First-principles data

When hexagonal-diamond Ge [P6₃/mmc, #194] (-0.75% axial strain in the [112̄0] direction) is calculated with GFN1-xTB (tight binding) (remark: without LO-TO splitting), the ω_max(Γ) is 234 cm-1. As measured, unstrained Ge (4-layer polytype, P63/mmc) has a highest zone-centre phonon of 299 cm⁻¹ (powder, Raman).

We ran r2SCAN on Cd₂ZnSSe₂ [I4̄m2, #119] (remark: without LO-TO splitting) and found that its ω_max(Γ) is 272 cm-1.

When TaNbCo₄ [P6̄m2, #187] is calculated with SevenNet-0 (machine-learned potential) (remark: without LO-TO splitting), the ω_max(Γ) is 300 cm-1.

When PbSnSe₃ [R3m, #160] is calculated with LDA (remark: without LO-TO splitting), the ω_max(Γ) is 213 cm-1.

When Cs₂SnI₆ [Fm3̄m, #225] (+1.5% equibiaxial strain in (001)) is calculated with PBEsol+D3 (remark: without LO-TO splitting), the ω_max(Γ) is 164 cm-1.

We ran SevenNet-l3i5+D3(BJ) (machine-learned potential) on PbTiBr₆ [P312, #149] (remark: without LO-TO splitting) and found that its ω_max(Γ) is 231 cm-1.

We ran PBE on YAlN₂ [I4₁/amd, #141] (remark: without LO-TO splitting) and found that its ω_max(Γ) is 629 cm-1.

When BeHfSi [P6₃/mmc, #194] is calculated with PBE (remark: without LO-TO splitting), the ω_max(Γ) is 675 cm-1.

We ran LDA on a sheet of TiSeTe (remark: without LO-TO splitting) and found that its ω_max(Γ) is 322 cm-1.

When Hf₃ZrO₈ [Amm2, #38] (+3% axial strain in the [001] direction) is calculated with PBEsol (remark: without LO-TO splitting), the ω_max(Γ) is 691 cm-1.

When Hf2Ti5N7 [Immm] is calculated with GFN1-xTB (tight binding) (remark: without LO-TO splitting), the ω_max(Γ) is 505 cm-1.

We ran PBEsol on NaBiZr₂O₆ [R3, #146] (-1% equibiaxial strain in (101̄0)) (remark: without LO-TO splitting) and found that its ω_max(Γ) is 770 cm-1.